First-principles data

compound  space group  case  expt.  functional  remark  result
hcp elemental magnesium  -  -  -  LDA (VWN)  -  N(E) within ~0.2 eV of E_F 0.385 states/eV per atom; mean Fermi velocity ⟨v_F⟩ 10.07 10⁵ m/s; orientationally averaged unscreened plasma frequency 7.918 eV; in-plane Drude plasma frequency 7.692 eV; intraband plasma energy for polarisation parallel to the c axis 8.352 eV; directionally averaged resistivity–mean free path product 9.158 10⁻¹⁶ Ω m²
Cd5HgSe6  #164  external pressure of 0.5 GPa  -  MACE-MPA-0 (machine-learned potential)  -  average volume per atom 24 A^3/atom
NbZr2O6  #139  -  -  DFT (PBEsol)  -  average volume per atom 11 A^3/atom
Be12Ta  I4/mmm  -  -  WC  -  N(E) within ~0.4 eV of E_F 0.192 states/eV per atom
FeCoPdAu  #47  -  -  EAM (force field)  -  average volume per atom 14 A^3/atom
TaHfN  #157  -  -  SCAN  doubtful: it includes the strain energy of another functional's geometry  heat of formation -1.2 eV/atom
Si5GeN8  #9  sheared by +2.25% between the [001] and [010] axes  -  DFT (PBEsol)  -  strain-induced change in total energy 1.994 meV atom⁻¹; shear stress τ 2.597 GPa
CrTi3MoN5  #107  at the lattice parameters of CrTi3ZrN5  -  DFT (PBEsol)  -  total magnetic moment per atom 0.2 μB/atom
monoclinic hafnium(IV) oxide  #14  (010) in-plane biaxial strain of -3%  -  PET-MAD-S 1.6 (machine-learned potential)  -  strain-induced change in total energy 17.23 meV atom⁻¹; mean in-plane stress σ_∥ (positive = tensile) -8.004 GPa
W2Mo2SeS7  #8  -  -  PET-OMat-S+D3(BJ) (machine-learned potential)  -  average volume per atom 18 A^3/atom
MnFeNi  #156  -  -  DFT (PBEsol)  -  a-axis length 2.435 angstrom; unit-cell parameter c 5.998 angstrom; crystallographic density D_x 9.137 g/cm^3; mean nearest-neighbour distance 2.379 angstrom; shortest Fe–neighbor distance in the first coordination shell 2.350 angstrom; longest center-to-vertex distance in the Fe coordination polyhedron 2.495 angstrom
high quartz (silicon(IV) oxide)  -  (0001) in-plane biaxial strain of -1.6%  -  PET-OMAD-S (machine-learned potential)  -  strain-induced change in total energy 2.990 meV atom⁻¹; mean in-plane stress σ_∥ (positive = tensile) -2.147 GPa
Mn4Se3Te  #25  uniaxial strain ε = -1.2% along [100]  -  DFT (PBE)  -  total magnetic moment per atom 0.0 μB/atom
rocksalt carborundum  #225  -  -  non-SCC DFTB (tight binding)  -  energy per atom referenced to the R3m structure 893.5 meV atom⁻¹
TaMoIn6  P4/mmm  +1% biaxial strain in the (100) plane  -  DFT (PBE)  -  unit-cell parameter c 9.485 angstrom; crystallographic density D_x 9.455 g/cm^3; mean nearest-neighbour distance 2.991 angstrom; shortest Ta–neighbor distance in the first coordination shell 2.990 angstrom; longest center-to-vertex distance in the Ta coordination polyhedron 3.224 angstrom; strain perpendicular to the (100) plane -0.962 %
GaScO3  #148  -  -  DFT (PBEsol)  -  average volume per atom 11 A^3/atom
InAlN2  P3m1  -  -  DFT (PBEsol)  -  incompressibility 162 GPa
Sn3PtS8  R-3m  -0.8% biaxial strain in the (0001) plane  -  DFT (PBEsol)  -  strain-induced change in total energy 0.931 meV atom⁻¹; mean in-plane stress σ_∥ (positive = tensile) -0.761 GPa
dilithium cuprate  #15  -  Li2CuO2 (Immm): volume 9.80 Å³/atom (diffraction)  DFT (LDA)  -  average volume per atom 10 A^3/atom
SiSn  Cm  +1% biaxial strain in the (010) plane  -  DFT (PBEsol)  -  a-axis length 14.25 angstrom; length of lattice vector b 4.183 angstrom; unit-cell parameter c 7.392 angstrom; crystallographic density D_x 4.492 g/cm^3; mean nearest-neighbour distance 2.525 angstrom; shortest Si–neighbor distance in the first coordination shell 2.422 angstrom
WMoTe4  #31  (001) in-plane biaxial strain of +0.5%  -  PBE+D3(BJ)  -  longest center-to-vertex distance in the Mo coordination polyhedron 2.871 angstrom; strain perpendicular to the (001) plane -0.606 %
HfTi3O8  Cm  -  -  DFT (PBEsol)  -  heat of formation -3.3 eV/atom
Mn3NiCu2Al6  #10  -  -  SevenNet-0 (machine-learned potential)  -  heat of formation -0.3 eV/atom
MgCaCl4  -  ultrathin sheet  -  hybrid DFT (HSE06)  -  calculated E_g (direct) 6.918 eV